Simulation summary

Formula, Space group, Method, Calculated bandgap energy [eV], measured
Na2Tl2OBr2, I4/mmm, an optimally tuned hybrid with spin-orbit coupling, 3.55, -
tetragonal YCuOSe, "P4/nmm, no. 129", HSE, 2.50, "optical gap 2.58 eV (polycrystal, bulk sample)"
Ca2BeF6, C2/c, DD-r²SCANH, 13.49, -
monoclinic CaLaI5, "P2/m, no. 10", HSE, 2.59, -
BaGa2SiTe6, I422, HSE, 1.11, -
orthorhombic Na2MoO4, "Cmcm, no. 63", G0W0 with spin-orbit coupling, 7.51, "Na2MoO4 (Fd-3m): optical gap 4.57 eV (absorption edge from [F(R)hv]^2 plot, UV-Vis diffuse reflectance)"
tetragonal LiScTiO4, "P4_122, no. 91", DD-r²SCANH, 5.49, -
tetragonal SrNi2Ge2, "I4/mmm, no. 139", r²SCAN+rVV10, 0.00, "band gap 0 eV (ThCr2Si2 type, a metal, no gap)"
monoclinic Ba2P7I, "P2_1/m, no. 11", HSE, 2.31, -
rhombohedral CsInI2, "R-3m, no. 166", HSE, 3.09, -
rhombohedral KLuS2, "R-3m, no. 166", HSE, 3.32, "optical gap 4.03 eV (at room temperature, by photoluminescence excitation, on Eu-doped single-crystalline platelets)"
beta′-Gd2Mo3O12, -, r²SCAN, 4.03, -
cubic Cu3PaS4, "P-43m, no. 215", HSE, 1.52, -
cubic Ac2Sn2O7, "Fd-3m, no. 227", r²SCAN, 3.06, -
tetragonal Sr3BN3, "P4/mmm, no. 123", DD-r²SCANH with spin-orbit coupling, 1.85, -
orthorhombic CaY2Cu3Si3, "Amm2, no. 38", r²SCAN, 0.00, -
ScIr3B, Pm-3m, r²SCAN, 0.00, -
monoclinic BaGeCl4, "P2_1, no. 4", HSE, 4.61, -
cubic LuOF, "F-43m, no. 216", TASK, 7.52, -
tetragonal Bi2O3, "I4/mmm, no. 139", HSE, 0.51, Bi2O3 (phase not stated): band gap 2.8 eV (n-type)
rhombohedral TlAc2I2, "R-3m, no. 166", rev-vdW-DF2, 0.00, -
rhombohedral CaTaN2, "R-3m, no. 166", GGA-PBE, 0.00, -
rhombohedral CsICl2, "R-3m, no. 166", HSE, 3.27, -
Cs2BeGeO4, F-43m, DD-r²SCANH with spin-orbit coupling, 7.88, -
cubic MgPtBi, "F-43m, no. 216", GGA-PBE, 0.00, -
Sr2CaTeO6, P21/c, HSE, 5.39, "band gap 3.75 eV (monoclinic double perovskite, ceramic, UV-vis diffuse reflectance)"
triclinic BiCl3, "P-1, no. 2", HSE06+D3, 4.05, -
antiperovskite Li3OBr, Pm-3m, an optimally tuned hybrid with spin-orbit coupling, 7.04, -
Be3BN3, P63, HSE, 5.23, -
hexagonal Sc3Si5, "P-62m, no. 189", r²SCAN, 0.00, -
L12 ZrPt3, -, GGA-PBEsol, 0.00, -
tetragonal BaRh2Ge2, "I4/mmm, no. 139", GGA-PBE, 0.00, -